Simulation summary

* CsS (space group P-6m2): HSE06 volume per atom 40.4 Å³ per atom [lab value: CsS (Immm): volume = 43.97 Å³/atom (diffraction)]
* Ga₂Sc (space group Cmcm): BEEF-vdW volume per atom 18.8 Å³ per atom [lab value: Ga2Sc (Imma): volume = 18.06 Å³/atom (diffraction)]
* Au₃BaSi (space group I4mm): OFR2 formation energy -0.56 eV atom⁻¹
* Rh₂Cl₂I₃Br (space group P1): rVV10 formation energy -0.72 eV atom⁻¹
* rock-salt PbSe, (110) plane strained biaxially by +1.2%: r²SCAN strain energy 2.498 meV atom⁻¹, mean in-plane stress (negative in compression) 1.113 GPa
* ordered CaSe₀.₅Te₀.₅ (space group P4/mmm): rev-vdW-DF2 volume per atom 29.2 Å³ per atom
* K2SrSnS4 (space group I-42m), -1.5% biaxial strain in the (001) plane: HSE06 calculated minimum direct energy gap 3.524 eV
* EuIrCuZn (space group R3m): MACE-MPA-0 (machine-learned potential) volume per atom 20.5 Å³ per atom
* In3Al3As3N2Sb (space group Cm): r²SCAN ρ_calc 5.198 g/cc, average nearest-neighbor distance ⟨dNN⟩ 2.214 angstrom, lattice parameter a 13.00 angstrom, unit-cell edge length b 3.933 angstrom, lattice parameter c 10.96 angstrom, β angle of the conventional unit cell 114.2 °
* orthorhombic ScGdO₃, uniaxial strain ε = +2% along [100]: r²SCAN calculated band gap 4.33 eV
* TaLaO₄ (space group I4₁/a), (001) plane strained biaxially by +2.4%: SCAN+rVV10 volume per atom 14.3 Å³ per atom [lab value: unstrained TaLaO4 (Cmc21): volume = 13.63 Å³/atom (diffraction)]
* Al₄Ag (space group R-3m), +2% strain along [11-20], no Poisson relaxation: PET-OMAD-S (machine-learned potential) lowest optical phonon frequency at Γ (imaginary shown as negative) 72.36 cm-1
* AgInSn (space group P42/mmc): PET-MAD-S 1.6 (machine-learned potential) lowest optical phonon frequency at Γ (imaginary shown as negative) 42.64 cm-1
* Y2Ir2In (space group Immm), -1.5% biaxial strain in the (100) plane: r²SCAN lattice parameter a 4.448 angstrom, unit-cell edge length b 5.805 angstrom, lattice parameter c 8.195 angstrom, ρ_calc 10.63 g/cc, average nearest-neighbor distance ⟨dNN⟩ 2.737 angstrom, shortest center-to-vertex distance in the Ir coordination polyhedron 2.553 angstrom
* L12 Co₃Ta, (111) plane strained biaxially by +1.6%: HSE06 (remark: without LO-TO splitting) ω_max(Γ) 303 cm-1
* PbSrBa₂Te₂S₂ (space group P2/m): r²SCAN (remark: doubtful) electron band mass 0.48 mₑ